First-principles data

We ran r²SCAN+D3(BJ)-ATM on BaCdLa2O5 (Immm) and found that its calculated VBM–CBM gap is 2.09 eV. We ran SOGGA on CsKPdGe2 (P-6m2) (+2% isotropic strain within the (10-10) plane) and found that its total energy per atom referenced to zero strain is 8.017 meV atom⁻¹ and its mean in-plane stress σ_∥ (positive = tensile) is 1.549 GPa. When RuPtAl2 (P4/mmm) is calculated with vdW-DF-cx, the heat of formation is -0.92 eV atom⁻¹. When YPdGa2 (R-3m) is calculated with hybrid DFT (HSE06) (remark: doubtful: it includes the strain energy of another functional's geometry), the heat of formation is -0.83 eV atom⁻¹. We ran DFT (PBEsol) on Na2HfF6 (P-31m) and found that its G_H is 23.11 GPa, its Hill-averaged Young's modulus is 58.79 GPa, its elastic stiffness constant C11 is 65.19 GPa, its elastic stiffness constant C12 is 24.94 GPa and its elastic stiffness constant C13 is 34.83 GPa. When Y4Au3Cd (P4/mmm) (keeping the Y4Au3Zn lattice) is calculated with PET-MAD-S 1.6 (machine-learned potential) (remark: without LO-TO splitting), the highest Γ-point phonon frequency is 178 1/cm. When TiIn (P4/mmm) is calculated with optB88-vdW, the bulk resistivity × MFP, basal plane is 10.44 10⁻¹⁶ Ω m² and the product of resistivity and electron mean free path along the c direction is 16.18 10⁻¹⁶ Ω m². We ran hybrid DFT (HSE06) on La2ScCu (P4mm) and found that its Fermi velocity averaged over the Fermi surface is 3.398 10⁵ m/s. When NiCu3In2 (P-3m1) (-1.2% isotropic strain within the (10-10) plane) is calculated with MACE-MPA-0 (machine-learned potential) (remark: without LO-TO splitting), the highest Γ-point phonon frequency is 194 1/cm. We ran DFT (r2SCAN) on HfFeIrIn (F-43m) (+2.4% isotropic strain within the (110) plane) (remark: without LO-TO splitting) and found that its highest Γ-point phonon frequency is 222 1/cm. We ran PET-OMat-S (machine-learned potential) on AgAl3 (P4/nmm) and found that its heat of formation is -0.01 eV atom⁻¹. We ran MACE-MPA-0 (machine-learned potential) on L12 TiCo3 (Pm-3m) (-2.4% biaxial strain in the (111) plane) and found that its lowest optical phonon frequency at Γ (imaginary shown as negative) is 158.2 1/cm. When KLi2AsS4 (I-42m) is calculated with hybrid DFT (HSE06), the V/N is 22.6 Å³/atom. We ran AM05 on Na2LiMoF6 (Fm-3m) and found that its net magnetic moment μ is 0.30 μ_B/atom. We ran DFT-LDA on BaIn2 (P63/mmc) and found that its V/N is 30.5 Å³/atom. When MgCd2Zn2O5 (R3m) is calculated with DFT (PBEsol), the G_H is 28.14 GPa, the Hill-averaged Young's modulus is 78.19 GPa, the elastic stiffness constant C11 is 160.5 GPa, the elastic stiffness constant C12 is 89.13 GPa and the elastic stiffness constant C13 is 88.58 GPa. When CsKPb2O3 (C2) is calculated with hybrid DFT (HSE06), the m_h* (harmonic average over directions) is 0.381 m₀, the G_H is 10.41 GPa, the Hill-averaged Young's modulus is 26.08 GPa, the frequency of the highest optical mode at Γ in the computed cell is 590.9 1/cm, the ΔE_mix vs. I213 K2Pb2O3 and I213 Cs2Pb2O3 is 14.35 meV atom⁻¹ and the Poisson's ratio (Voigt–Reuss–Hill average) is 0.253. When NaNCO (R-3) (under an applied pressure of 4 GPa) is calculated with DFT (PBEsol), the static k value is 3.9. We ran DFT (PBEsol) on RbTl2CO3F (P21/m) and found that its heat of formation is -1.53 eV atom⁻¹. When Au3AsTe4 (I-42m) (+2.25% isotropic strain within the (001) plane) is calculated with hybrid DFT (HSE06), the calculated VBM–CBM gap is 0.00 eV. In experiments on unstrained NaBr (NaCl structure, Fm-3m), the band gap is 7.5 eV (approximate value). We ran rSCAN on rocksalt NaBr (Fm-3m) (+2% uniaxial strain parallel to [110]) and found that its calculated VBM–CBM gap is 4.74 eV. When unstrained ZnIn2Se4 (I-4) is measured, the volume is 26.60 Å³/atom (diffraction). We ran HISS on ZnIn2Se4 (P-42m) (-2% biaxial strain in the (001) plane) and found that its V/N is 26.6 Å³/atom. When B2 RuSi is calculated with DFT (r2SCAN), the electronic DOS in a window of about ±0.2 eV centered on the Fermi energy is 0.106 states/eV per atom, the direction-averaged Drude plasma frequency is 5.772 eV and the directionally averaged resistivity–mean free path product is 17.77 10⁻¹⁶ Ω m². We ran HSE06+BSE on SrLa2SnO6 (R3) (under an applied pressure of 4 GPa) (remark: doubtful) and found that its binding energy of the lowest zero-momentum exciton is 0.642 eV, its first bright exciton energy E_X is 5.031 eV and its index of refraction n at a wavelength of 589 nm accounting for electron-hole attraction is 2.024.